| Compound | Space group | Functional | Calculated band gap [eV] | measured |
|---|---|---|---|---|
| PtZnO₃ | R3̄ | hybrid DFT (HSE06) | 3.31 | - |
| ThK₂Cl₆ | Pbcn | hybrid DFT (HSE06) | 5.33 | - |
| MgYO | Cmce | DFT (r2SCAN) | 0.00 | - |
| V₃Mg₃BaTlO₁₂ | C2/c | DFT (r2SCAN) | 3.42 | - |
| MoC | I41md | hybrid DFT (HSE06) | 0.00 | MoC (phase not stated): band gap 0 eV (a metal, no gap) |
| CuSbTeS | Pnma | hybrid DFT (HSE06) | 0.94 | - |
| CuGa3P2Se2 | P-4m2 | hybrid DFT (HSE06) | 1.57 | - |
| AlIn₃LiP₃TeS | Imm2 | r²SCAN+rVV10 | 0.85 | - |
| Na4CaBi2 | R-3m | G0W0 with spin-orbit coupling | 0.60 | - |
| Zr4P3Te | P-6m2 | DFT (r2SCAN) | 0.00 | - |
| HgMg₄SiB₄ | P6̄m2 | DFT (r2SCAN) | 0.00 | - |
| Li₂NaK₃P₁₈ | P1 | hybrid DFT (HSE06) | 2.41 | - |
| HfScBaSbSe₆ | Pc | HSEsol | 1.70 | - |
| SrB2O4 | P21/c | G0W0 with spin-orbit coupling | 9.50 | - |
| beta-TeO2 | Pbca | G0W0 with spin-orbit coupling | 3.76 | optical gap 3.7 eV (optical absorption) |
| MgAl2SiN4 | Cmc21 | DD-r²SCANH | 6.27 | - |
| Si3N4 | P-6 | DFT (r2SCAN) | 4.99 | Si3N4 (amorphous): band gap 5.0 eV (stoichiometric) |
| K2V4O10(TeO3) | P1 | HSEsol | 3.73 | - |
| AlBe₄SbTe₄ | R3m | r²SCAN+rVV10 | 1.28 | - |
| CrTiLaB₆ | Imm2 | DFT (r2SCAN) | 0.00 | - |
| Cd₂TeS | R3m | hybrid DFT (HSE06) | 0.88 | - |
| Li2TiO2 | P31m | DFT (r2SCAN) | 0.39 | - |
| rhombohedral Sn₂K₂O₃ | - | hybrid DFT (HSE06) | 1.64 | - |
| ZnBa₃Sb₂O₉ | P3̄m1 | DFT (r2SCAN) | 0.99 | - |
| Sc₂Si₄O₁₁ | P1̄ | hybrid DFT (HSE06) | 6.60 | - |
| Be₃I₄Br₂ | Pna2₁ | HSE06+D3 | 4.88 | - |
| PF3 | Cmc21 | hybrid DFT (HSE06) | 6.89 | - |
| dimorphite (As₄S₃) | - | r²SCAN+rVV10 | 2.12 | - |
| MgLiH₃ | Pnma | hybrid DFT (HSE06) | 4.71 | - |
| Zn₂Si₂SbAs₃ | C2 | hybrid DFT (HSE06) | 1.38 | - |
| β-LiAsSe₂ | - | HSE06 with spin-orbit coupling | 1.08 | band gap 1.11 eV (powder) |
| In₃MgSb₃Te | R3m | hybrid DFT (HSE06) | 0.90 | - |